Computed values

Li2CuTeS3I (space group Cm) by GGA-PBE => cell parameter a 8.789 angstrom, unit-cell edge length b 7.621 angstrom, mass density 3.667 g/cm3, mean nearest-neighbor separation 2.418 angstrom, conventional-cell β 93.74 °, shortest center-to-vertex distance in the Li coordination polyhedron 2.498 angstrom
NbRu (space group R-3m) by GGA-PBEsol => mass density 10.43 g/cm3, mean nearest-neighbor separation 2.751 angstrom, cell parameter a 2.840 angstrom, c 13.26 angstrom, ⟨dNN⟩ (Nb site, 12-fold coordination) 2.796 angstrom
NiSe (space group F-43m), on the lattice of CuSe by LDA => elastic constant C44 24.55 GPa, largest single-site spin moment (m_max) 0.000 Bohr magnetons, Voigt-Reuss-Hill Poisson ratio ν_VRH 0.368, polycrystalline P-wave velocity 3.984 km s⁻¹, transverse sound velocity vt of the polycrystalline aggregate 1.820 km s⁻¹, Debye temperature from elastic constants 227.1 K
zirconium disulfide, two-dimensional (2D) nanosheet, +3% biaxial strain in its plane by WC => EA 6.08 eV
CdSn3Te4 (space group Pm-3m) by GGA-PBE => Voigt-Reuss-Hill Poisson ratio ν_VRH 0.263, polycrystalline P-wave velocity 3.377 km s⁻¹, transverse sound velocity vt of the polycrystalline aggregate 1.915 km s⁻¹, Debye temperature from elastic constants 200.1 K
CsGdGeS4 (space group P2_12_12_1) by PBE+U => heat of formation -1.56 eV atom⁻¹
barium hydride (space group Pnma), +1.2% uniaxial strain along [100] by CHGNet 0.3.0+D3(BJ) (machine-learned potential) => volume per atom 17.9 Å3/atom; vs experiment: unstrained BaH2 (Pnma): volume = 18.54 Å³/atom (diffraction)
ordered Hf0.75Ti0.25O2 (space group Cmmm) by GGA-PBE => volume per atom 10.6 Å3/atom
delta-MoN (space group P63mc), -1% uniaxial strain along [0001] by GGA-PBE => volume per atom 10.1 Å3/atom; vs experiment: unstrained MoN (P63mc): volume = 10.01 Å³/atom (diffraction)
ordered In0.8Al0.2Sb (space group R3m) by GGA-PBE => mass density 5.170 g/cm3, mean nearest-neighbor separation 2.815 angstrom, cell parameter a 4.634 angstrom, c 56.74 angstrom, ⟨dNN⟩ (Sb site, 4-fold coordination) 2.838 angstrom
ordered Mg0.25Zn0.75O (space group Pmm2), -3% biaxial strain in the (001) plane by GGA-PBEsol => lowest zone-centre optic mode frequency (negative when imaginary) 78.07 cm^-1
ZrMoN2 (space group P-6m2) by GGA-PBEsol => density of states N(E) averaged over approximately EF ± 0.2 eV 0.260 states/eV per atom, avg. Fermi velocity vF 2.419 10⁵ m/s
SnPtS4 (space group P3m1) by GGA-PBE (remark: doubtful: it includes the strain energy of another functional's geometry) => heat of formation -0.35 eV atom⁻¹
K2SrC2O6 (space group R-3m) by MACE-MPA-0 (machine-learned potential) => volume per atom 15.7 Å3/atom
TaNbO4 (space group Cmmm) by GGA-PBEsol => heat of formation -2.67 eV atom⁻¹
ordered Ba0.5Sr0.5ZrO3 (space group P4/mmm) by PET-MAD-S 1.6 (machine-learned potential) => volume per atom 14.5 Å3/atom